K2NiF4-type dicalcium silicate
functional: r2SCAN meta-GGA
volume: 10.6 Å³ per atom
observed: Ca2SiO4 (P21/c): volume = 12.36 Å³/atom (diffraction)

W2B (I4/mcm)
functional: SevenNet-0 (machine-learned potential)
volume: 12.5 Å³ per atom
observed: volume = 12.26 Å³/atom (diffraction)

Na₃Ba₂CaSb₂Bi (Amm2, orthorhombic)
functional: r2SCAN meta-GGA
volume: 33.6 Å³ per atom

Ti6NbBi (Amm2)
functional: r2SCAN meta-GGA
volume: 18.1 Å³ per atom

potassium hexafluoroarsenate (C2/m, monoclinic)
functional: r2SCAN+D4
volume: 14.7 Å³ per atom
observed: KAsF6 (R-3): volume = 14.17 Å³/atom (291 K, diffraction)

Pb₂MgSSe₂ (Imm2, orthorhombic)
functional: r2SCAN meta-GGA
volume: 25.6 Å³ per atom

Bi₂Mn₂Ba (I4/mmm, tetragonal)
functional: r2SCAN meta-GGA
remark: not the ground state; doubtful: it relaxed to a cell whose proportions differ from the given one's by over 8%
volume: 30.6 Å³ per atom

SrTl2O2 (R-3m)
functional: r2SCAN+D3(BJ)
volume: 20.7 Å³ per atom

ZrHfO (P2/m, monoclinic)
functional: GGA-PBEsol
volume: 15.3 Å³ per atom

ScZrFeSi2 (C2/m)
functional: r2SCAN meta-GGA
volume: 15.9 Å³ per atom

β-BiCsS₂
functional: HSE06 hybrid DFT
volume: 35.2 Å³ per atom

NbTa₃Se₈ (Imm2, orthorhombic)
functional: rev-vdW-DF2
volume: 22.2 Å³ per atom

AgCo₂ (P3̄m1, trigonal)
functional: r2SCAN meta-GGA
volume: 13.0 Å³ per atom

Bi₄Cd₃SrK₄ (I4̄2m, tetragonal)
functional: GGA-PBEsol
volume: 35.4 Å³ per atom

Sn₂NbSe₆ (C2/m, monoclinic)
functional: r2SCAN+D3(BJ)-ATM
volume: 25.7 Å³ per atom

Rb₃CsOBr₂ (Immm, orthorhombic)
functional: r2SCAN meta-GGA
volume: 38.9 Å³ per atom